With r2SCAN, from the optical spectrum, we obtain for BaCaCuGa (Amm2, #38) a Drude plasma energy ħω_p of 3.58 eV. Calculations on LaNiN (P42/mmc) with r2SCAN+rVV10 yield a density of 7.20 g/cm³, a formation energy ΔE_cp relative to the most competing phases of 96 meV atom⁻¹, a cohesive energy E_c of 5.63 eV/atom and a DOS at the Fermi level of 0.32 per eV per atom. With r²SCAN, we obtain for SrPtSb-type AsBaPt a r2SCAN resistivity of a square wire of width 8 nm at 300 K of 47.2 μΩ-cm. With r²SCAN, we obtain for CaCo2Ga9 (P6/mmm, #191) an atomic volume of 17 Å3/atom. Calculations on Al2OsRu (Fm-3m, #225) with GGA-PBEsol yield a ΔE_f of -0.5 eV/atom. With r2SCAN+rVV10, we obtain for I2P2Pt (P21/c, #14) a low-frequency dielectric constant of 9. Calculations on AsNaS2 (C2/c, #15) with GGA-PBEsol yield a ΔE_f of -0.6 eV/atom. With DD-r2SCANH, we obtain for K2SiP2 (Ibam) a bandgap difference (lowest direct − fundamental, DD-r2SCANH) of 0.55 eV. Calculations on B4TiY (P6/mmm, #191) with r²SCAN yield a r2SCAN plasma frequency of 5.37 eV, a r2SCAN resistivity of a square wire of width 8 nm at 300 K of 18.1 μΩ-cm, a phonon contribution to the resistivity at 77 K (Ziman formula, r2SCAN meta-GGA) of 0.40 μΩ-cm, a phonon-limited (1/ρ)(dρ/dT) at T = 300 K of 0.51 % per K, a τ_Drude (300 K, r2SCAN) of 20.8 fs and a resistivity ratio of the least conductive to the most conductive direction at the r2SCAN level of 1.53. With HSE, we obtain for LuZn3N3 (P63/mmc) a ΔE_f of -0.5 eV/atom. Calculations on O6PtSr2Ti (I4/m, #87) with r²SCAN yield a density of 7.06 g/cm³, a formation energy ΔE_cp relative to the most competing phases of 0 meV atom⁻¹ and a cohesive energy E_c of 5.69 eV/atom. With r²SCAN, we obtain for AlC2Zr3 MAX phase a calculated band gap of 0.0 eV. With TASK, we obtain for C2CdN2S2 (P21/c, #14) a calculated difference between the minimum direct gap and the fundamental gap with the TASK functional of 0.08 eV. Calculations on GeH (P63/mmc, #194) with vdW-DF3-opt2 yield a ΔE_f of 0.1 eV/atom. With GGA-PBE, we obtain for Ge2Y (P6/mmm, #191) a magnetization M of 0.0 Bohr magnetons per atom. With r2SCAN, on the structure from r2SCAN+rVV10, we obtain for AsMgSb (I212121, #24) an optical relative permittivity at the r²SCAN level of 11.57. Calculations on CsLuO2 (R-3m, #166) with r²SCAN yield a density of 7.98 g/cm³, a formation energy ΔE_cp relative to the most competing phases of 9 meV atom⁻¹ and a cohesive energy E_c of 5.53 eV/atom. Experimentally, CsLuO2 (phase not stated) has a density of 7.8 g/cm³. Calculations on MoO3 (Cc, #9) with HSE yield a calculated band gap of 3.7 eV. Experimentally, MoO3 (Pnma) has a band gap of 2.8 eV (powder, diffuse reflectance). With r²SCAN, we obtain for C3Ta5Zr (P31m, #157) a magnetization M of 0.0 Bohr magnetons per atom. With r²SCAN, we obtain for ErIn2PmTe4 (R-3m, #166) a density of 6.35 g/cm³, a formation energy ΔE_cp relative to the most competing phases of 24 meV atom⁻¹ and a DOS at the Fermi level of 0.02 per eV per atom. Calculations on Na2NiP2 (Cmcm, #63) with r2SCAN, of the electrons alone, at long wavelengths yield a refractive index of 3.737 and a birefringence δ of 2.163. Calculations on GeK4Si2Te6 (C2, #5) with DD-r2SCANH with spin-orbit coupling yield a bandgap difference (lowest direct − fundamental, DD-r2SCANH) of 0.11 eV. With r²SCAN, we obtain for CuSe2Ti (P3m1, #156) (remark: the magnetic order is undecided) a maximum on-site magnetic moment of 0.86 Bohr magnetons, a J_s of 0.15 T, a magnitude of the spin polarization at the Fermi level of 100 % and an energy gain of the FM state over the most stable alternative spin configuration of 2 meV per magnetic atom. With r2SCAN, from the Fermi surface, we obtain for B2NbRh2 (Cc, #9) a mean plasma frequency of 2.07 eV.